Calculated properties

compound, space group, case, theory, remark, result, lab value
tungstenite (WS₂), P6₃/mmc, at 4 gigapascals, PET-OMat-S+D3(BJ) (machine-learned potential), -, "direction-averaged lattice contribution to the thermal conductivity at room temperature 132.5 W/(m·K); κ_lat ⊥ c at room temperature 194.1 W/(m·K); c-axis lattice thermal conductivity at room temperature 9.370 W/(m·K); mean phonon thermal conductivity κ_ph at room temperature, excluding phonon-isotope scattering 188.3 W/(m·K)", "WS2 (P63/mmc) at ambient pressure: thermal conductivity 53 W/(m K) (bilayer), thermal conductivity 124 W/(m K) (in the basal plane, 295 K), thermal conductivity 2.9 W/(m K) (along c, 295 K, frequency-domain thermoreflectance)"
Nb2Fe3Sn2, R3m, -, DFT (r2SCAN), without LO-TO splitting, ω_max(Γ) 292 cm^-1, -
Ta2SiGe3, Cm, on the lattice of Mo2SiGe3, DFT (PBEsol), -, electron-phonon coupling constant λ 0.233; average distance an electron travels between collisions at room temperature 16.42 nm, -
SiH3Br, Cmc21, at 4 GPa, HSE06+D3, -, computed E_g^dir 5.796 eV, -
tetragonal Cu₂Se, P4₃2₁2, -, r2SCAN50, -, computed E_g^dir 3.849 eV, "Cu2Se (α, Fm-3m): band gap 1.25 eV"
GaAsSiTe, P3m1, -, GW (G0W0 from HSE06), -, computed band-gap energy 1.05 eV, -
trigonal Cs₂KBr₃, P3̄m1, -, G0W0+BSE, -, RI at 589 nm (incl. excitons) 1.657, -
monoclinic MgZn₅S₂Se₂Te₂, C2, -, DFT (PBEsol), doubtful, static dielectric constant κ 10.1, -